NbP (I41md): theory against experiment

### Density
| source | value | notes |
|---|---|---|
| measured | 6.54 g/cm³ | tetragonal, theoretical density |
| measured | 6.5 g/cm³ | tetragonal, 298 K |
| measured | 6.504 g/cm³ | X-ray |
| DFT (r2SCAN) | 6.44 g/cm³ | calculated |
| r2SCAN+rVV10 | 6.48 g/cm³ | calculated |
| DFT-PBEsol | 6.618 g/cm³ | calculated |
| DFT (LDA) | 6.716 g/cm³ | calculated |
| DFT-PBE | 6.438 g/cm³ | calculated |

### Lattice constant c
| source | value | notes |
|---|---|---|
| measured | 11.378 Å | β, NbAs type |
| measured | 11.379 Å | non-centrosymmetric tetragonal, 300 K, powder XRD |
| measured | 11.38 Å | NbP type, room-temperature phase |
| DFT-PBEsol | 11.29 Å | calculated |
| DFT-PBE | 11.44 Å | calculated |
| DFT (r2SCAN) | 11.45 Å | calculated |
| DFT (LDA) | 11.22 Å | calculated |

### C66
| source | value | notes |
|---|---|---|
| measured | 200 GPa | tetragonal non-centrosymmetric, single crystal, 77 K, ultrasound pulse-echo |
| DFT (r2SCAN) | 185 GPa | calculated |